First-principles data

Task: estimate the rVV10 result for h-BN in P63/mmc (-2% biaxial strain in the (0001) plane).
Answer: volume 8.8 Å3/atom
In experiments on unstrained BN (P63/mmc), the volume is 9.04 Å³/atom (diffraction).

Task: estimate the DFT-PBEsol result for AlNO₄ in P3₁21, #152.
Answer: frequency of the lowest Γ-point optical mode (negative values denote imaginary frequencies) 87.66 cm^-1